SrCu2O3 in Cmmm by r2SCAN => unit cell dimension a 3.927 Å, cell length b 11.48 Å, lattice constant c 3.512 Å, ρ_calc 5.512 g cm⁻³, mean nearest-neighbor separation 2.013 Å, shortest Sr–X distance (X in the first shell) 2.629 Å; vs lab value: a = 3.931, b = 11.563, c = 3.493 Å (powder, diffraction, on the paper's own axes)
RuPC in Pmm2 by revTPSS (remark: doubtful: it includes the strain energy of another functional's geometry) => enthalpy of formation 0.55 eV atom⁻¹
AlCdInO4 in R3m by PBEsol => lowest zone-centre optic mode frequency (negative when imaginary) 68.68 1/cm
GeS2 in P42/nmc, -4.5% biaxial strain in the (001) plane by PBE+D3(BJ) => atomic volume 20.7 Å3/atom; vs lab value: unstrained GeS2 (I-42d): volume = 22.88 Å³/atom (diffraction)